Simulation summary

With PBEsol+DMFT at 600 K with a fixed double counting, paramagnetic, we obtain for Fe3Pt2 (space group I4/mmm) a paramagnetic DMFT band gap of 0.0 eV, a largest equal-time local moment ⟨m_z²⟩^(1/2) from dynamical mean-field theory (DMFT) of 2.90 μ_B and a maximum persistent local magnetic moment along one axis in the paramagnetic state (DMFT) of 2.71 μ_B.

With PBEsol+DMFT at 300 K with a fixed double counting, paramagnetic, we obtain for ZrMnFe (space group Amm2) (double counting: fixed, bands: pbesol, kelvin: 300) a paramagnetic DMFT band gap of 0.0 eV, a maximum persistent local magnetic moment along one axis in the paramagnetic state (DMFT) of 1.83 μ_B and a largest equal-time local moment ⟨m_z²⟩^(1/2) from dynamical mean-field theory (DMFT) of 2.73 μ_B.

Calculations on ErTiSi (space group P4/nmm) with r2SCAN+DMFT at 600 K with a fixed double counting, paramagnetic (remark: 4f levels left out; 4f moments left out) yield a paramagnetic DMFT band gap of 0.0 eV, a mass enhancement m*/m from DFT+DMFT of 1.20, a Sommerfeld constant per formula unit calculated within DMFT of 8.3 mJ/(mol K²), a largest equal-time local moment ⟨m_z²⟩^(1/2) from dynamical mean-field theory (DMFT) of 1.62 μ_B and a maximum persistent local magnetic moment along one axis in the paramagnetic state (DMFT) of 0.27 μ_B.

Calculations on Co2AlGe (space group Fm-3m) with PBEsol+DMFT at 600 K with a fixed double counting, paramagnetic yield a paramagnetic DMFT band gap of 0.0 eV, a mass enhancement m*/m from DFT+DMFT of 1.69, a Sommerfeld constant per formula unit calculated within DMFT of 25.5 mJ/(mol K²), a largest equal-time local moment ⟨m_z²⟩^(1/2) from dynamical mean-field theory (DMFT) of 1.34 μ_B and a maximum persistent local magnetic moment along one axis in the paramagnetic state (DMFT) of 0.33 μ_B.

With r2SCAN+DMFT at 300 K with a fixed double counting, paramagnetic, we obtain for Th2Mn2Co15 (space group R-3m) (double counting: fixed, bands: r2scan, kelvin: 300) a paramagnetic DMFT band gap of 0.0 eV, a maximum persistent local magnetic moment along one axis in the paramagnetic state (DMFT) of 3.02 μ_B and a largest equal-time local moment ⟨m_z²⟩^(1/2) from dynamical mean-field theory (DMFT) of 3.34 μ_B.

With r2SCAN+DMFT at 600 K with a fixed double counting, paramagnetic, we obtain for Mn2VGa (space group Fm-3m) a paramagnetic DMFT band gap of 0.0 eV and a largest equal-time local moment ⟨m_z²⟩^(1/2) from dynamical mean-field theory (DMFT) of 2.39 μ_B.

Calculations on DyNiZn (space group P-62m) with PBEsol+DMFT at 600 K with a fixed double counting, paramagnetic (remark: 4f levels left out; 4f moments left out) yield a paramagnetic DMFT band gap of 0.0 eV, a mass enhancement m*/m from DFT+DMFT of 1.08, a Sommerfeld constant per formula unit calculated within DMFT of 5.7 mJ/(mol K²), a largest equal-time local moment ⟨m_z²⟩^(1/2) from dynamical mean-field theory (DMFT) of 0.98 μ_B and a maximum persistent local magnetic moment along one axis in the paramagnetic state (DMFT) of 0.05 μ_B.

With r2SCAN+DMFT at 600 K with a fixed double counting, paramagnetic, we obtain for chromium(II,III) fluoride (Cr2F5) (space group C2/c) (double counting: fixed, bands: r2scan, kelvin: 600) a paramagnetic DMFT band gap of 2.48 eV, a maximum persistent local magnetic moment along one axis in the paramagnetic state (DMFT) of 3.93 μ_B and a largest equal-time local moment ⟨m_z²⟩^(1/2) from dynamical mean-field theory (DMFT) of 3.96 μ_B.

With PBEsol+DMFT at 600 K with a fixed double counting and no 4f levels on trivalent Ce, paramagnetic, we obtain for Ce2Mn3Cu9As7 (space group P-6) a paramagnetic DMFT band gap of 0.0 eV, a largest equal-time local moment ⟨m_z²⟩^(1/2) from dynamical mean-field theory (DMFT) of 3.91 μ_B and a maximum persistent local magnetic moment along one axis in the paramagnetic state (DMFT) of 3.81 μ_B.

Calculations on Lu4CoGe8 (space group Pmm2) with PBEsol+DMFT at 600 K with a fixed double counting, paramagnetic yield a paramagnetic DMFT band gap of 0.0 eV, a mass enhancement m*/m from DFT+DMFT of 1.08, a Sommerfeld constant per formula unit calculated within DMFT of 13.4 mJ/(mol K²), an equal-time local moment from DMFT of 1.36 μ_B and a DMFT local moment m_loc on long timescales of 0.13 μ_B.

Calculations on ZrNi4P2 (space group P42/mnm) with PBEsol+DMFT at 600 K with a fixed double counting, paramagnetic yield a paramagnetic DMFT band gap of 0.0 eV, a mass enhancement m*/m from DFT+DMFT of 1.31, a Sommerfeld constant per formula unit calculated within DMFT of 19.5 mJ/(mol K²), a largest equal-time local moment ⟨m_z²⟩^(1/2) from dynamical mean-field theory (DMFT) of 1.00 μ_B and a maximum persistent local magnetic moment along one axis in the paramagnetic state (DMFT) of 0.10 μ_B.

In the lab, Co2MnGa (L2_1 full Heusler, Fm-3m) shows a band gap of 0 eV (metallic, no gap). Calculations on Heusler Co2MnGa (space group Fm-3m) (u: 3.0, double counting: fixed, bands: pbesol, kelvin: 600) with PBEsol+DMFT at 600 K with U = 3 eV and a fixed double counting, paramagnetic yield a paramagnetic DMFT band gap of 0.0 eV, a maximum persistent local magnetic moment along one axis in the paramagnetic state (DMFT) of 3.10 μ_B and a largest equal-time local moment ⟨m_z²⟩^(1/2) from dynamical mean-field theory (DMFT) of 3.36 μ_B.

Calculations on Ba2SrIr (space group Immm) with PBEsol+DMFT at 600 K with a fixed double counting, paramagnetic yield a paramagnetic DMFT band gap of 0.0 eV, a mass enhancement m*/m from DFT+DMFT of 1.01, a Sommerfeld constant per formula unit calculated within DMFT of 7.2 mJ/(mol K²), a largest equal-time local moment ⟨m_z²⟩^(1/2) from dynamical mean-field theory (DMFT) of 0.92 μ_B and a maximum persistent local magnetic moment along one axis in the paramagnetic state (DMFT) of 0.01 μ_B.

Calculations on MnGaGe (space group P4/nmm) with PBEsol+DMFT at 600 K with a fixed double counting, paramagnetic yield a paramagnetic DMFT band gap of 0.0 eV, a largest equal-time local moment ⟨m_z²⟩^(1/2) from dynamical mean-field theory (DMFT) of 3.00 μ_B and a maximum persistent local magnetic moment along one axis in the paramagnetic state (DMFT) of 2.60 μ_B.

With r2SCAN+DMFT at 600 K with a fixed double counting, paramagnetic, we obtain for Ti2CuSi4 (space group Cmcm) a paramagnetic DMFT band gap of 0.0 eV, a mass enhancement m*/m from DFT+DMFT of 1.10, a Sommerfeld constant per formula unit calculated within DMFT of 4.9 mJ/(mol K²), a largest equal-time local moment ⟨m_z²⟩^(1/2) from dynamical mean-field theory (DMFT) of 1.63 μ_B and a maximum persistent local magnetic moment along one axis in the paramagnetic state (DMFT) of 0.10 μ_B.

Calculations on L12 FeNi3 (space group Pm-3m) with PBEsol+DMFT at 600 K with a fixed double counting, paramagnetic yield a paramagnetic DMFT band gap of 0.0 eV, a largest equal-time local moment ⟨m_z²⟩^(1/2) from dynamical mean-field theory (DMFT) of 2.78 μ_B and a DMFT local moment m_loc on long timescales of 2.56 μ_B.